Calculated properties

According to r²SCAN, TiMn2Ga (Fm-3m) (+1.2% biaxial strain in the (001) plane) (remark: doubtful) has a density of 6.552 g/cm³, a mean distance to the nearest neighbour of 2.656 Å, a shortest distance from Ga to its first shell of neighbours of 2.656 Å, a longest distance from Ga to its first shell of neighbours of 2.656 Å and a strain normal to the (001) plane of -1.196 %.

According to r²SCAN, B4 zinc monoxide (uniaxial [1-100] strain of +1%) has a volume of 12 Å³/atom. In the lab, unstrained ZnO (P63mc) shows a volume of 11.80 Å³/atom (diffraction).

According to PET-OMat-S (machine-learned potential), AsSSc2 (P63/mmc, hexagonal) (remark: without LO-TO splitting) has a top optical phonon of 274 cm-1.

According to r2SCAN+D3(BJ), AlGaSTe (P3m1, trigonal) (ε_biax = -2.4% in the (0001) plane) has an energy relative to the unstrained cell of 11.58 meV/atom and a mean in-plane stress, positive in tension of -3.057 GPa.